TaVO5 in I4mm, 4 GPa; PET-OMAD-S (machine-learned potential); volume: 16.5 Å³ per atom [experiment: TaVO5 (Pnma) at ambient pressure: volume = 16.19 Å³/atom (diffraction)]
Ti2SSe3, sheet, +1.5% uniaxial strain in its plane, at right angles to a shortest lattice vector; DFT-LDA; strain energy: 1.160 meV per atom; uniaxial stress as force per unit width (positive for tension): 1.016 N/m
CoMnP in P-62m; DFT (PBEsol); density of electronic states g(E) within roughly 0.2 eV on either side of the Fermi level: 0.599 states/eV per atom; spin polarization near EF: -20.87 %; maximum local spin moment: 2.608 μ_B
CoCu in P-6m2, +1.6% uniaxial strain along [11-20], other dimensions held; DFT (PBEsol); density of electronic states g(E) within roughly 0.2 eV on either side of the Fermi level: 1.047 states/eV per atom; Fermi velocity averaged over the Fermi surface: 3.107 10⁵ m/s; spin polarization near EF: -68.07 %; maximum local spin moment: 1.706 μ_B; strain energy: 1.614 meV per atom